Simulation summary

Bi2SSeTe, 2D form, +0.75% biaxial strain in its plane by PET-OMat-S (machine-learned potential) (remark: without LO-TO splitting) -> top zone-centre optical mode 208 cm-1
Ga3AlO6 [Cm], +2% uniaxial strain along [001] by HSE06@PBE -> calculated band gap 4.39 eV; vs measured: Al0.5Ga1.5O3 (alloy, monoclinic beta, C2/m): band gap = 5.15 eV (film, XPS energy loss onset)
Co<sub>2</sub>AlNi [P-6m2, hexagonal] by DFT-PBE -> V/N 11.7 Å3/atom
trigonal selenium, under biaxial strain of -2.4% in the (0001) plane by MACE-MPA-0+D3(BJ) (machine-learned potential) (remark: doubtful: it relaxed to a cell whose proportions differ from the given one's by over 8%; without LO-TO splitting) -> top zone-centre optical mode 196 cm-1; vs measured: unstrained Se (P3221): highest zone-centre phonon = 237 cm⁻¹ (Raman-active A1 mode)
In2Ga2AlSb5 [Imm2], -1.5% biaxial strain in the (001) plane by DFT-r2SCAN -> calculated smallest direct gap 0.249 eV
In<sub>4</sub>NPAs<sub>2</sub> [Pm, monoclinic] by DFT-PBE -> compression modulus 60 GPa
Ta<sub>2</sub>WMo<sub>2</sub> [C2/m, monoclinic], under biaxial strain of +0.5% in the (001) plane by DFT (LDA) -> mean density of states in a window of roughly ±0.2 eV centred on E<sub>F</sub> 0.491 states/eV per atom
hexagonal gallium(II) sulfide by DFT (LDA) -> calculated smallest direct gap 1.412 eV; vs measured: smallest direct gap = 2.8 eV (298 K, approximate one-photon absorption edge)
ordered InSb<sub>0.25</sub>As<sub>0.75</sub> [P-43m, cubic] by DFT-PBEsol (remark: doubtful: the k-mesh, or the interpolation on it, may be too coarse) -> estimated Vickers hardness (empirical correlation) 2.504 GPa, v<sub>L</sub> (polycrystal) 3.627 km s⁻¹, polycrystalline shear wave velocity 1.719 km s⁻¹, elastic Debye temperature θ<sub>D</sub> 185.7 K
Au<sub>4</sub>PbBi [F-43m, cubic] by DFT-PBE -> calculated band gap 0.00 eV
ZnS (zinc sulfide) [P6<sub>3</sub>mc, hexagonal], under biaxial strain of +1.6% in the (0001) plane by HSE06@PBE -> calculated smallest direct gap 3.204 eV; vs measured: unstrained ZnS (sphalerite, F-43m): band gap = 3.6 eV
SrPbP [P-6m2], at 2 GPa by DFT-PBE -> volume change -4.999 %
ordered Ta<sub>0.5</sub>Nb<sub>0.5</sub>P [Pmm2, orthorhombic] by PET-OMat-S (machine-learned potential) -> ΔH<sub>f</sub> -0.96 eV atom⁻¹
Ag<sub>2</sub>PbSbI [P3m1, trigonal] by DFT (LDA) -> ΔH<sub>f</sub> -0.10 eV atom⁻¹
In<sub>4</sub>AlSbPAs<sub>5</sub> [Cm, monoclinic] by DFT-PBEsol -> density ρ 5.112 g/cm3, mean nearest-neighbor separation 2.554 Å, a-axis length 19.12 Å, cell parameter along the b axis 4.217 Å, cell length c 8.566 Å, angle β between the conventional lattice vectors a and c 107.5 °
cubic GeTe [Fm-3m] by DFT-r2SCAN -> calculated band gap 0.19 eV; vs measured: GeTe (R3m): optical gap = 0.5 eV
TaTi2VSi4 [Pmmm] by revPBE -> mean density of states in a window of roughly ±0.2 eV centred on E<sub>F</sub> 0.543 states/eV per atom
matlockite-type BaFI [P4/nmm, tetragonal] by HSE06@PBE -> calculated band gap 4.99 eV
VTiSi<sub>2</sub> [Cmmm, orthorhombic], under uniaxial strain of +1.5% in the [001] direction by DFT (LDA) (remark: doubtful) -> Fermi-surface average of v<sub>F</sub> 3.272 10⁵ m/s
fluorite cadmium fluoride [Fm-3m, cubic], under biaxial strain of +1.6% in the (111) plane by DFT (LDA) -> V/N 12.5 Å3/atom; vs measured: unstrained CdF2 (Fm-3m): volume = 13.03 Å³/atom (diffraction)
ordered Mg<sub>0.5</sub>Zn<sub>0.5</sub>Se [R3m, rhombohedral] by DFT-PBE -> V/N 26.0 Å3/atom
Rb<sub>2</sub>KNiF<sub>6</sub> [P-1, triclinic] by PBE+U -> magnetization M 0.30 μB per atom
anatase-type zirconia, uniaxial strain ∥ [001]: -2.25%, transverse dimensions constant by PBE0@PBE -> calculated smallest direct gap 6.820 eV; vs measured: unstrained ZrO2 (monoclinic, P21/c): smallest direct gap = 5.3 eV (electron energy loss spectroscopy)
MoSSe, sheet by HSE06@PBE -> calculated band gap 2.06 eV
ordered Hf<sub>0.25</sub>Ti<sub>0.75</sub>Si [Pm, monoclinic], Pm chemical order, 30% hetero-pairs by DFT (LDA) -> mean density of states in a window of roughly ±0.4 eV centred on E<sub>F</sub> 0.398 states/eV per atom
KNaO<sub>8</sub>I<sub>2</sub> [R-3m, rhombohedral] by SevenNet-l3i5+D3(BJ) (machine-learned potential) (remark: without LO-TO splitting) -> top zone-centre optical mode 842 cm-1
cubic perovskite GeTiO<sub>3</sub> by DFT-PBEsol -> density ρ 4.942 g/cm3, mean nearest-neighbor separation 2.079 Å, a-axis length 3.840 Å, average Ge-site bond length (12 nearest neighbors) 2.715 Å
MgPb<sub>4</sub>Se<sub>3</sub>Te<sub>2</sub> [Cm, monoclinic] by DFT-PBE -> shortest bond length from Te to its first coordination sphere 3.021 Å, maximum first-shell Te–neighbour separation r<sub>max</sub> 3.428 Å
AgCrVO<sub>4</sub> [Cmcm, orthorhombic] by PBE+U -> V/N 13.1 Å3/atom
Ni<sub>5</sub>Ga<sub>3</sub> [Cmmm, orthorhombic] by DFT-PBEsol (remark: doubtful: it includes the strain energy of another functional's geometry) -> ΔH<sub>f</sub> -0.41 eV atom⁻¹
BiVO4 [P-4m2], at 20 GPa by DFT-PBE -> density of states at the Fermi level 0.811 states/eV per atom
hexagonal diamond silicon [P6<sub>3</sub>/mmc, hexagonal] by DFT (LDA) -> V/N 19.7 Å3/atom; vs measured: Si (Fd-3m): volume = 20.02 Å³/atom (298 K, diffraction)